r²SCAN+rVV10 run on Hf₃CoN in #63 finished: maximum local magnetic moment = 0.96 μB, spontaneous magnetization = 0.11 T, magnitude of the spin polarization at the Fermi level = 6 %, magnetic energy difference ΔE = E_other − E_FM (lowest-energy other order) = 5 meV per magnetic atom
DFT-r2SCAN run on LaNiGa₂ in #65 finished: mass density = 7.09 g/cm³, ΔE vs. competing phases = -7 meV per atom, atomization energy per atom = 4.24 eV/atom, DOS at the Fermi level = 0.64 per eV per atom
DFT-HSE06 run on elpasolite Cs₂NaSmCl₆ (remark: 4f levels left out) finished: calculated band gap E_g = 6.38 eV [experiment: Cs2NaSmCl6 (Fm-3m): optical gap = 4.71 eV (nanostructure, UV-vis absorption)]
DFT-r2SCAN run on K₂PtI₄ in #123 finished: enthalpy of formation = -1.04 eV/atom
DFT-PBE run on CrTa₃O₆ in #193 finished: average volume per atom = 11.6 Å³/atom
DFT-r2SCAN run on LiAgI₂ in #141 finished: enthalpy of formation = -0.81 eV/atom
r²SCAN+U run on Ba3CrO5 in P4/mbm finished: calculated band gap E_g = 0.78 eV
DFT-r2SCAN run on LiBaF₃ in #221 finished: average volume per atom = 12.6 Å³/atom